[r2SCAN] B6O (R-3m, No. 166): formation energy = -0.75 eV/atom
[r²SCAN+rVV10] B6O12SeZn4 (I-43m, No. 217): volume = 9.8 Å³/atom [expt.: volume = 9.85 Å³/atom (180 K, diffraction)]
[r2SCAN] Ge8V11 (Pnma, No. 62): density = 7.06 g/cm³, energy above competing phases = -1 meV/atom, cohesive energy = 4.73 eV/atom, states at Fermi level = 0.54 per eV per atom [expt.: density = 6.89 g/cm³ (orthorhombic)]
[HSE06] NbO7Tb3 (C2221, No. 20) (remark: 4f levels left out): calculated band gap = 4.35 eV